Simulation summary

Q: What does MACE-MPA-0 (machine-learned potential) give for AlGaO2 in Imm2, #44?
A: The mean atomic volume is 13 Å³ per atom.

Task: estimate the DFT (PBEsol) result for Na2AgBi3ZrS8 in C2/m, #12.
Answer: CBM effective mass 0.24 mₑ

Task: estimate the MACE-MPA-0 (machine-learned potential) result for PrAlGe in I4_1md, #109.
Answer: mean atomic volume 23 Å³ per atom
In the lab, it shows a volume of 22.07 Å³/atom (diffraction).

Q: What does DFT (r2SCAN) give for a (11-20)-oriented surface of CrMoCN in P3m1, #156 (4.2 Å film)?
A: The workfunction is 4.2 eV.